compound	symmetry	case	method	result	lab value
3R-silver indium oxide	-	-	r²SCAN	calculated energy band gap 0.73 eV	band gap = 2.05 eV (3-layer polytype, powder, diffuse reflectance)
Y3Fe5O12	Ia-3d	-	GGA-PBE	calculated energy band gap 0.65 eV	band gap = 3.0 eV
Bi2Fe4O9	Pbam	-	rev-vdW-DF2	mean atomic volume 13.5 Å3/atom	volume = 13.43 Å³/atom (diffraction)
RbOs2O6	Fd-3m	-	HSE	lattice parameter a 10.102 Å	a = 10.108 Å (2 K, diffraction)
Ag₈SnSe₆	Pmn2₁, orthorhombic	-	GGA-PBEsol	mean atomic volume 22.1 Å3/atom	volume = 22.80 Å³/atom (diffraction)
alpha-moly disilicide	I4/mmm, tetragonal	-	MACE-MPA-0 (a learned potential that was trained on PBE), at its own relaxed structure and not DFT's	mean atomic volume 13.6 Å3/atom	volume = 13.42 Å³/atom (diffraction)
CuV2S4	Fd-3m	-	LAK	formation energy from the elements -1.00 eV/atom	-
KInSe₂	C2/c, monoclinic	geometry from r2SCAN plus rVV10 nonlocal correlation	PBE0	calculated energy band gap 3.19 eV	KInSe2 (C2/c): band gap = 2.71 eV (film, UV/visible spectroscopy)
B1 lithium chloride	-	-	BEEF-vdW	long-wavelength transverse optical (TO) phonon frequency 168 1/cm	zone-centre TO phonon = 191 cm⁻¹ (infrared reflectivity oscillator fit)
natalyite (NaVSi₂O₆)	-	-	rVV10	rigidity modulus μ of the isotropic aggregate 66.4 GPa; isotropic Young's modulus 167 GPa; polycrystalline Poisson's ratio ν 0.255; elastic stiffness c11 217 GPa; elastic stiffness c12 87.2 GPa; elastic stiffness c13 52.1 GPa	-
hexagonal Laves phase NbFe₂	-	-	MS2	mean atomic volume 12.9 Å3/atom	-
NaH₃Se₂O₆ (sodium trihydrogen selenite)	P2₁/c, monoclinic	-	B3LYP	mean atomic volume 13.2 Å3/atom	-
rock-salt cerium(III) nitride	-	-	HSE	calculated energy band gap 0.00 eV	band gap = 0 eV (a metal, no gap)
half-Heusler TiCoSn	-	-	r²SCAN	formation energy from the elements -0.28 eV/atom	-
cubic caesium silver bismuth bromide	-	geometry from r2SCAN plus rVV10 nonlocal correlation	r2SCANh	calculated energy band gap 2.14 eV	band gap = 1.96 eV (indirect)
Sr₂(VO)₃(SeO₃)₅	Pnma, orthorhombic	-	PBE+U	V spin moment 0.71 Bohr magnetons	-
layered LiCoO2	R-3m	-	GGA-PBE	mean atomic volume 8.2 Å3/atom	volume = 8.06 Å³/atom (diffraction)
Mo3Sb7	Im-3m	-	r2SCAN+D4	net magnetic moment μ 0.00 μ_B/atom	-
BaHgSe2	Pmc21	-	r2SCANh	mean atomic volume 31.7 Å3/atom	volume = 30.76 Å³/atom (153 K, diffraction)
CsYTe3O8	R-3	-	r2SCAN+rVV10	formation energy from the elements -1.88 eV/atom	-
K₂Ca(CO₃)₂	R3̄m, rhombohedral	-	BLYP	mean atomic volume 14.9 Å3/atom	volume = 13.80 Å³/atom (diffraction)
Ba₂V₄Te₃O₁₈	C2/c, monoclinic	-	r2SCAN+D4	lattice parameter a 19.777 Å; b-axis lattice constant 5.598 Å; c 14.767 Å; ∠(a, c) 98.99 degrees	-
cubic zirconium tungstate	P2₁3, cubic	-	GGA-PBE	formation energy from the elements -2.51 eV/atom	-
chalcopyrite silver thioaluminate	-	-	vdW-DF3-opt2	lattice parameter a 5.704 Å; c 10.382 Å	a = 5.707, c = 10.28 Å (chalcopyrite, 298 K)